Computed values

When HgGa2PbCl4 (C2/m) is calculated with HSE06, the calculated band gap is 2.51 eV.
When GaLa₃O₁₂Sc₄ (No. 2) is calculated with MACE-MPA-0 (machine-learned potential), the volume is 14.0 Å³ per atom.
We ran PBEsol on Fr2K3I2Br3 (C2/m) and found that its energy of formation is -1.72 eV per atom.
When KLi5F6 (C2/m) is calculated with HSE06, the volume is 10.3 Å³ per atom.
When GaPt₂Y₃ (No. 123) is calculated with HSE12s, the lowest optical phonon at the zone centre (negative if imaginary) is 45.95 cm⁻¹.
When γ-GaSe (No. 160) ([112̄0] axis strained uniaxially by +0.8%) is calculated with PBE0, the calculated smallest direct gap is 2.439 eV. In experiments on unstrained GaSe (R3m), the band gap is 2.01 eV (295 K, photoluminescence peak).
When TaTe₄ (No. 124) is calculated with optB88-vdW (remark: without LO-TO splitting), the top optical phonon is 171 cm⁻¹.
We ran AM05 on Mo₂RuTi (No. 139) and found that its density of states within about 0.2 eV of the Fermi level is 0.510 states/eV per atom.
When Ga₃P₄Sr₂Tl (No. 8) is calculated with r2SCAN (remark: doubtful: the gap is so narrow that the bands may be inverted), the hole mass (harmonic mean over directions) is 0.112 m_e.
We ran PBEsol on B₄HfV (No. 47) ((1+1) SL) and found that its volume is 8.8 Å³ per atom.
When rock-salt PbS ([110] axis strained uniaxially by +3%) is calculated with LDA (remark: without LO-TO splitting), the top optical phonon is 95 cm⁻¹. As measured, unstrained PbS (Fm-3m) has a highest zone-centre phonon of 65 cm⁻¹ (at 300 K).
We ran PBEsol on Br₂I₂K₂Mg (No. 139) and found that its static permittivity is 9.8.
When Al₃Nb₂TaTi₃W₃ (No. 44) is calculated with PBEsol, the energy of formation is -0.18 eV per atom.
When Ba2AgCuS4 (C2/m) (on the lattice of Sr2AgCuS4) is calculated with HSE06, the lowest optical phonon at the zone centre (negative if imaginary) is -55.89 cm⁻¹.
When diamond (C) (-2.4% biaxial strain parallel to (110)) is calculated with AIREBO (force field), the volume is 5.4 Å³ per atom. Experimentally, unstrained C (Fd-3m) has a volume of 5.67 Å³/atom (293 K, diffraction).
We ran PBEsol on P₂PdRb₂ (No. 63) and found that its energy of formation is -0.52 eV per atom.
We ran OFR2 on ordered Ca₂Se₀.₅S₂.₅ (No. 8) and found that its energy of formation is -1.66 eV per atom.
We ran PBEsol on AsRuZn (No. 129) and found that its lowest optical phonon at the zone centre (negative if imaginary) is 100.0 cm⁻¹, its resistivity from phonons at 300 K (in the basal plane) is 30.75 μΩ cm, its resistivity from phonons at 300 K (along c) is 44.81 μΩ cm, its electron-phonon coupling constant λ is 0.583 and its electrons' mean free path at 300 K is 4.489 nm.
We ran PBEsol on BaAu2P2 (P21/m) (remark: doubtful) and found that its density is 9.614 g/cm³.
We ran PBEsol on F₆GeSr (No. 166) and found that its volume is 12.5 Å³ per atom.
We ran BEEF-vdW on CsKPH (P3m1) and found that its volume is 34.7 Å³ per atom.
When AgAu₃Zr₂ (No. 99) is calculated with PBEsol, the energy of formation is -0.52 eV per atom.
When AlN₂Y (No. 10) is calculated with r2SCAN, the hole mass (harmonic mean over directions) is 0.423 m_e.
We ran RPA@r2SCAN on TaRuIrAl (Pmmm) (remark: doubtful: it includes the strain energy of another functional's geometry) and found that its energy of formation is -0.64 eV per atom.